DFT results

1. C15 ZrZn2 (#227): r2SCAN density of states within about 0.2 eV of the Fermi level 1.242 states/eV per atom, melting point 1375 K; vs lab value: melting point 1453 K (quoted from phase-diagram compilations)
2. calcium lanthanum titanium oxide CaLaTi2O6 (#225), at 1.5 GPa: PBE density of states within about 0.2 eV of the Fermi level 0.263 states/eV per atom
3. ordered Ta0.2Nb0.8N (#8), uniaxially strained by -3% along [001]: r2SCAN density of states within about 0.2 eV of the Fermi level 0.080 states/eV per atom, energy relative to the unstrained cell 20.76 meV/atom, uniaxial stress, positive in tension -20.43 GPa
4. intermetallic RuFe3Pb4 (#146): PBEsol density of states within about 0.2 eV of the Fermi level 0.639 states/eV per atom, spin polarisation near the Fermi level -37.35 %, largest spin moment on one atom 2.416 μB
5. CoIrGeSi (#31): r2SCAN density of states within about 0.2 eV of the Fermi level 0.533 states/eV per atom
6. tantalum dioxide (TaO2), freestanding sheet: LDA density of states within about 0.2 eV of the Fermi level 0.627 states/eV per atom
7. WC-type niobium nitride, (10-10)-plane biaxial strain: -2.4%: WC density of states within about 0.2 eV of the Fermi level 0.122 states/eV per atom
8. intermetallic Ag5CuSn2 (#6), uniaxially strained by +1% along [100]: r2SCAN density of states within about 0.2 eV of the Fermi level 0.255 states/eV per atom
9. β-MoGe2 (I4/mmm), +1% biaxial strain in the (001) plane: r2SCAN density of states within about 0.2 eV of the Fermi level 0.141 states/eV per atom, energy relative to the unstrained cell 3.536 meV/atom, mean in-plane stress, positive in tension 3.868 GPa
10. cubic BaMoO3, (110)-plane biaxial strain: +1%: PBE+SOC density of states within about 0.2 eV of the Fermi level 0.382 states/eV per atom
11. Ga2NP (#156): r2SCAN density of states within about 0.2 eV of the Fermi level 0.062 states/eV per atom
12. Al4C2Ge (#160), at 12 GPa: PBEsol density of states within about 0.2 eV of the Fermi level 0.356 states/eV per atom
13. HfMoSeTe3 (#156), (0001)-plane biaxial strain: +1%: r2SCAN+rVV10 density of states within about 0.2 eV of the Fermi level 0.191 states/eV per atom
14. 1T'-tantalum ditelluride (#12): PBEsol density of states within about 0.2 eV of the Fermi level 0.367 states/eV per atom
15. hafnium molybdenum carbide HfMoC2 (#166): PBEsol density of states within about 0.2 eV of the Fermi level 0.315 states/eV per atom, mean Fermi velocity 5.115 10⁵ m/s
16. zirconium tungsten nitride ZrWN2 (#164): PBE density of states within about 0.2 eV of the Fermi level 0.303 states/eV per atom
17. rock-salt titanium nitride, strained +3% in shear between [001] and [110]: rev-vdW-DF2 density of states within about 0.2 eV of the Fermi level 0.418 states/eV per atom, mean Fermi velocity 7.034 10⁵ m/s, energy relative to the unstrained cell 4.420 meV/atom, shear stress 4.996 GPa
18. titanium molybdenum silicide TiMoSi4 (#22), uniaxially strained by +2% along [100]: PBEsol density of states within about 0.2 eV of the Fermi level 0.391 states/eV per atom, energy relative to the unstrained cell 5.968 meV/atom, uniaxial stress, positive in tension 7.133 GPa
19. Ge2Mn2O5 (P-3m1): MS2 density of states within about 0.2 eV of the Fermi level 0.369 states/eV per atom, spin polarisation near the Fermi level -67.14 %, largest spin moment on one atom 2.609 μB
20. intermetallic AuCuSn8 (#21), ε = +1.6% along [010], all other strain components zero: PBE (remark: doubtful) density of states within about 0.2 eV of the Fermi level 0.494 states/eV per atom
21. MnFeCo3Ni3 (R-3m): r2SCAN density of states within about 0.2 eV of the Fermi level 0.645 states/eV per atom, spin polarisation near the Fermi level -55.38 %, largest spin moment on one atom 3.341 μB
22. intermetallic NbTiMo2 (#225), in the NbWMo2 lattice: rSCAN density of states within about 0.2 eV of the Fermi level 1.077 states/eV per atom, mean Fermi velocity 5.150 10⁵ m/s
23. InAlNSb (R3m), +1.5% shear strain between [0001] and [1-100]: WC density of states within about 0.2 eV of the Fermi level 0.248 states/eV per atom, energy relative to the unstrained cell 0.331 meV/atom, shear stress 0.313 GPa
24. HfReS2Se2 (#187), ε_biax = +3.6% in the (0001) plane, all other strains zero: PBE density of states within about 0.2 eV of the Fermi level 0.348 states/eV per atom